| Crystal | Symmetry | System | Functional | Remark | Result | experimental value |
|---|---|---|---|---|---|---|
| LaRuIn5 | P4/mmm | - | WC | - | volume 23.6 Å³ per atom | - |
| LaIrCuZn | R3m | - | v2-sregTM | - | density of states within about 0.2 eV of the Fermi level 0.512 states/eV per atom; mean Fermi velocity 4.204 10⁵ m/s | - |
| trigonal MgZn$_2$O$_3$ | P3m1 | external pressure of 10 GPa | HSE | - | calculated smallest direct gap 3.143 eV | MgZn2O3 (alloy, P63mc): band gap 3.99 eV (film, optical transmission) |
| RbLi2As | Fm-3m | - | revPBE0 | - | calculated smallest direct gap 2.674 eV | - |
| Sr3InO | Pm-3m | - | AM05 | - | volume 27.7 Å³ per atom | - |
| orthorhombic Ta$_3$AlC | Cmcm | keeping the Ta$_3$GaC lattice | r²SCAN | - | lowest optical phonon at the zone centre (negative if imaginary) 98.86 cm⁻¹ | - |
| orthorhombic Sc$_3$Ti$_2$GaCo$_6$ | Immm | - | r²SCAN | doubtful | density of states within about 0.4 eV of the Fermi level 0.439 states/eV per atom; spin polarisation near the Fermi level 28.01 %; highest zone-centre vibration of the computed cell 324.8 cm⁻¹; largest spin moment on one atom 1.072 μB; energy of mixing from ScTiCo2 and ScGaCo2 in the Fm-3m structure 7.090 meV/atom | - |
| tetragonal ScPdGa$_5$ | P4/mmm | - | r²SCAN | - | density 6.905 g/cm³; mean distance to the nearest neighbour 2.640 Å; lattice constant a 4.266 Å; lattice constant c 6.608 Å; mean distance from the Pd site to its 8 nearest neighbours 2.553 Å | - |
| Li2TiF6 | P-31m | +2.25% shear strain between [0001] and [1-100] | GGA-PBEsol | - | static dielectric constant 11.7 | - |
| tetragonal LaYV$_2$O$_8$ | I-4 | biaxially strained by -3% in the (100) plane | r²SCAN | - | lowest optical phonon at the zone centre (negative if imaginary) 113.4 cm⁻¹; mean electronic relative permittivity 4.659; long-wavelength refractive index (mean over directions) 2.159 | - |
| tetragonal CdY$_2$ScN | P4/mmm | - | GGA-PBEsol | - | formation energy -0.98 eV per atom | - |
| Ru3Pd3Ge2Si | P-6 | - | PET-OMAD-S (machine-learned potential) | - | shear modulus (Hill average) 47.86 GPa; Young's modulus (Hill average) 133.0 GPa; elastic constant C11 258.6 GPa; elastic constant C12 199.2 GPa; elastic constant C13 170.2 GPa; elastic constant C33 221.9 GPa | - |
| rhombohedral Cu$_3$VS$_3$Se | R3m | -0.75% [11-20] uniaxial strain | AM05+U | - | energy relative to the unstrained cell 0.187 meV/atom; uniaxial stress, positive in tension -0.389 GPa | - |
| rhombohedral ordered Na$_{0.8}$Li$_{0.2}$I | R-3m | - | GGA-PBEsol | without LO-TO splitting | highest zone-center phonon frequency 253 cm⁻¹ | - |
| rhombohedral ordered Mg$_{0.6}$Zn$_{0.4}$S | R-3m | - | HSE | without LO-TO splitting | highest zone-center phonon frequency 397 cm⁻¹ | - |
| tetragonal In$_2$GaAlN$_4$ | P-42m | biaxially strained by -3% in the (001) plane | MS-B86bl | - | energy relative to the unstrained cell 16.33 meV/atom; mean in-plane stress, positive in tension -6.611 GPa | - |
| monoclinic CdHgSb$_4$S$_8$ | C2/m | - | PET-OMat-S+D3(BJ) (machine-learned potential) | - | volume 23.7 Å³ per atom | - |
| trigonal TaTiVN$_3$ | P3 | - | PET-OMat-S (machine-learned potential) | - | formation energy -1.18 eV per atom | - |
| trigonal LaGa$_2$Si$_2$ | P-3m1 | - | GGA-PBEsol | - | volume 21.2 Å³ per atom | - |
| KBiSn2O6 | P4mm | - | r²SCAN | without LO-TO splitting | highest zone-center phonon frequency 758 cm⁻¹ | - |
| Ca3SnSe4 | P4/mmm | -2.4% biaxial strain in the (001) plane | HSE | - | lattice constant a 4.117 Å; lattice constant c 12.07 Å; density 4.504 g/cm³; mean distance to the nearest neighbour 2.911 Å; shortest distance from Se to its first shell of neighbours 2.911 Å; longest distance from Se to its first shell of neighbours 3.038 Å | - |
| CdIn2LaZn | I-4m2, tetragonal | - | HISS+SOC | - | density of states within about 0.2 eV of the Fermi level 0.210 states/eV per atom | - |
| Cu2Si2S3O3 | Pmm2 | - | DFT-LDA | - | calculated band gap 0.00 eV | - |
| tetragonal Sr$_2$IrNiO$_6$ | I4/m | - | r²SCAN | - | largest spin moment on one atom 1.773 μB | - |
| rhombohedral Cs$_4$ZnP$_2$ | R-3m | - | GGA-PBEsol | without LO-TO splitting | highest zone-center phonon frequency 409 cm⁻¹ | - |
| orthorhombic Sc$_2$Ga$_3$AlN$_6$ | Cmmm | - | GGA-PBEsol | - | transverse speed of sound in a polycrystal 5.043 km/s; elastic Debye temperature 773.5 K | - |
| tetragonal SrGaTlS$_4$ | P4/nbm | - | GGA-PBEsol | - | hole mass (harmonic mean over directions) 0.972 m_e; shear modulus (Hill average) 19.98 GPa; Young's modulus (Hill average) 50.48 GPa; elastic constant C11 56.29 GPa; elastic constant C12 21.54 GPa | - |
| monoclinic Sr$_2$CaPt$_3$Si$_6$ | C2/m | - | HSE | - | formation energy -0.78 eV per atom | - |
| tetragonal Pb$_2$ZnSnTe$_4$ | P4mm | - | HSE | - | formation energy -0.32 eV per atom | - |
| cubic RhSn | P2$_1$3 | - | r²SCAN | - | lattice constant a 5.154 Å; density 10.75 g/cm³; mean distance to the nearest neighbour 2.694 Å | a = 5.12 Å (FeSi type (B20)) |
| trigonal ZrPd$_2$O$_6$ | P-31m | - | HLE17 | - | hole mass (harmonic mean over directions) 1.714 m_e | - |
| tetragonal HfPt$_2$Ag | P4/mmm | - | r²SCAN | - | density of states within about 0.2 eV of the Fermi level 0.248 states/eV per atom; mean Fermi velocity 8.022 10⁵ m/s; Drude plasma energy (mean over directions) 5.078 eV; Drude plasma energy (in the basal plane) 5.642 eV; Drude plasma energy (along c) 3.699 eV; resistivity times mean free path, ρλ (mean over directions) 15.84 10⁻¹⁶ Ω m² | - |